Calculated properties

In the lab, bulk SnSb (alloy, R-3m) shows a band gap of 0 eV (metallic, no gap). optB88-vdW predicts that the (100) facet of tin antimonide (SnSb) (No. 119) (15.1 Å film) has a calculated VBM–CBM gap of 0.00 eV.